DFT results

1. HfZr2TiO8 in I-4: DFT (PBEsol) volume 10.8 Å³/atom
2. intermetallic Ag2Co7Sn3 in P3m1: PET-OMat-S (machine-learned potential) ΔE_f 0.17 eV/atom
3. MgGeNP in P3m1, +1% [11-20] uniaxial strain: optB88-vdW hole effective mass (harmonic mean over directions) 0.334 m0
4. intermetallic MnCo in P-6m2, -3% [0001] uniaxial strain: PET-MAD-S 1.6 (machine-learned potential) strain-induced change in total energy 11.90 meV atom⁻¹, uniaxial stress σ (positive in tension) -12.58 GPa
5. SnWS4 (tin tungsten sulfide) in P2/m, at 3 gigapascals: rev-vdW-DF2 largest S–ligand distance in the first coordination shell 2.631 Å, volume strain ε_V -6.545 %
6. C40 Al2W: DFT (PBEsol) volume 15.1 Å³/atom
7. germanium(II) telluride, nanosheet: HSE06 hybrid DFT IP 4.17 eV
8. PbSbAsO6 in P312, (0001)-plane biaxial strain: +2%: DFT (PBE) static k value 20.1
9. Zr2PbSi (zirconium lead silicide) in Pmn21: PET-OMat-S (machine-learned potential) ΔE_f -0.39 eV/atom
10. SnZrGe2O8 in Cmmm: DFT (PBEsol) mass density 6.093 g/cm^3, average nearest-neighbor distance ⟨d_NN⟩ 1.934 Å, cell parameter a 6.510 Å, lattice parameter b 6.617 Å, c 6.115 Å, ⟨d_NN⟩ (Zr site, 6-fold coordination) 2.071 Å
11. LaYAl2O6 (lanthanum yttrium aluminum oxide) in I-42m, (001)-plane biaxial strain: -1.2%: DFT (PBEsol) volume 10.3 Å³/atom
12. intermetallic Co3Fe in Pm-3m: DFT (PBEsol) (remark: doubtful) average band velocity magnitude at E_F 2.925 10⁵ m/s
13. La2YLuO6 (lanthanum yttrium lutetium oxide) in P3m1, +1.5% [11-20] uniaxial strain: DFT (PBE) cell parameter a 3.774 Å, c 11.93 Å, mass density 7.102 g/cm^3, average nearest-neighbor distance ⟨d_NN⟩ 2.321 Å, d_min(La–first shell) 2.304 Å, largest La–ligand distance in the first coordination shell 2.763 Å
14. La2CoTi3O10 (lanthanum cobalt titanium oxide) in I-4m2: DFT (PBEsol) ΔE_f -3.00 eV/atom
15. α-BIBO, (100)-plane biaxial strain: +2.25%: DFT (PBE) (remark: doubtful) hole effective mass (harmonic mean over directions) 1.603 m0
16. AlIn2NSb2 in P3m1: DFT (PBEsol) ΔE_f 0.07 eV/atom
17. LaZn3B (lanthanum zinc boride) in Pm-3m, at 4 gigapascals: PET-OMat-S (machine-learned potential) v_L (polycrystal) 3.847 km s⁻¹, polycrystalline shear wave velocity 1.349 km s⁻¹, Debye temperature derived from elastic moduli 178.2 K
18. Ge6Si5C in P3m1: PET-MAD-S 1.6 (machine-learned potential) elastic stiffness coefficient c44 45.98 GPa, isotropic Poisson ratio (VRH) 0.247, calculated Vickers hardness (empirical relation) 7.890 GPa, v_L (polycrystal) 6.133 km s⁻¹, polycrystalline shear wave velocity 3.556 km s⁻¹, Debye temperature derived from elastic moduli 435.0 K
19. YSc3Al3N7 (yttrium scandium aluminum nitride) in R3m, (0001)-plane biaxial strain: +2.4%: PET-MAD-S 1.6 (machine-learned potential) strain-induced change in total energy 18.36 meV atom⁻¹, mean in-plane normal stress in the tension-positive convention 11.29 GPa
20. intermetallic TaMn3Zn4 in Cmmm: DFT (PBEsol) calculated bandgap 0.00 eV
21. Al3Ga3PAs5 in P3m1: HSE06@PBE calculated bandgap 1.31 eV
22. intermetallic Cu6SnPb in Pmm2: DFT (PBEsol) ΔE_f 0.08 eV/atom
23. Ba2ZrSnO6 (barium zirconium tin oxide) in Fm-3m: HSE06 hybrid DFT calculated minimum direct band gap 5.454 eV; vs observed: BaZr0.5Sn0.5O3 (alloy, Pm-3m): band gap 4.2 eV (UV-vis diffuse reflectance at room temperature)
24. intermetallic LiNiGa4 in I4/mcm: DFT (PBE) ΔE_f -0.24 eV/atom
25. copper antimony disulphide in R-3m: DFT (PBEsol) density of electronic states g(E) within roughly 0.2 eV on either side of the Fermi level 0.173 states/eV per atom, average band velocity magnitude at E_F 4.812 10⁵ m/s
26. famatinite-type AlGa3As4, +1.5% biaxial strain parallel to (100), zero out-of-plane strain: r2SCAN meta-GGA calculated bandgap 1.05 eV; vs observed: Ga0.75Al0.25As (alloy, F-43m): band gap 1.81 eV (film, 300 K, direct, reflectivity)
27. In2GaAl2P5 (indium gallium aluminum phosphide) in Cm, (010)-plane biaxial strain: -1%: HSE06@PBE calculated bandgap 2.31 eV
28. zinc-blende AlP in F-43m, +0.8% biaxial strain in the (001) plane: r2SCAN meta-GGA (remark: without LO-TO splitting) highest Γ-point phonon frequency 437 cm^-1; vs observed: unstrained AlP (F-43m): zone-centre TO phonon 54.6 meV, or 440 cm⁻¹ (300 K)
29. GaB2P3 in Cmc21: HSE06@PBE calculated minimum direct band gap 1.231 eV
30. ScPb2NbO6 (scandium lead niobium oxide) in Amm2, -1.5% biaxial strain parallel to (001), zero out-of-plane strain: DFT (PBEsol) (remark: doubtful) average electron effective mass 1.01 m0
31. GeSiO4 in Cmmm: PET-OMat-S (machine-learned potential) minimum optical phonon frequency ω_min at the Γ point (imaginary modes negative) 138.1 cm^-1
32. ZrMg4SiO8 in C2/m: rigid-ion Morse (force field) (remark: without LO-TO splitting) highest Γ-point phonon frequency 878 cm^-1